{"formula": "orthorhombic MgTe(010) surface", "sg": "Pmmn, #59", "case": "21.0 Å film", "xc": "HISS+SOC", "calculated band gap [eV]": 3.4, "expt.": "bulk MgTe (F-43m): band gap = 3.5 eV (quoted in the Experimental column of Table 1)"}
{"formula": "Sn2Ge3SeTe4", "sg": "Imm2", "case": "(100) surface, 4.2 Å film", "xc": "TM", "calculated band gap [eV]": 0.4}